According to PBEsol, monoclinic Al<sub>2</sub>GaInO<sub>6</sub> (Cm, no. 8) has a m<sub>e</sub>* of 0.29 m₀.

At the PBEsol level, monoclinic CdSe<sub>3</sub>TeZn<sub>3</sub> (Cm, no. 8) (-1.2% uniaxial strain parallel to [010]) shows a volume per atom of 25.0 Å³ per atom.

At the rev-vdW-DF2 level, hexagonal SnTe<sub>4</sub>W (P-6m2, no. 187) (ε<sub>biax</sub> = +3% in the (0001) plane) shows a volume per atom of 29.7 Å³ per atom.

According to PET-MAD-S 1.6 (machine-learned potential), 2H-silicon carbide (P6<sub>3</sub>mc, no. 186) (ε<sub>biax</sub> = +2.4% in the (10-10) plane) (remark: without LO-TO splitting) has a highest Γ-point phonon frequency of 795 cm-1. Experiment gives unstrained SiC (3-layer polytype, F-43m) a highest zone-centre phonon of 795 cm⁻¹ (Raman).

According to AM05, tetragonal strontium aluminum niobate (I4/m, no. 87) has a m<sub>e</sub>* of 0.87 m₀.

At the r²SCAN level, orthorhombic GeSc<sub>2</sub>SeTe<sub>3</sub> (Imm2, no. 44) shows a m<sub>e</sub>* of 0.49 m₀.

At the PBE0 level, GeSb2S4 (R3m) (+1.5% biaxial strain in the (0001) plane) (remark: doubtful: the step to a band edge, which was taken from another method's bands, may not hold here) shows a theoretical minimum direct energy gap of 0.701 eV.

According to r²SCAN+D3(BJ), zinc-blende aluminum phosphide (3 GPa) has a volume per atom of 19.7 Å³ per atom.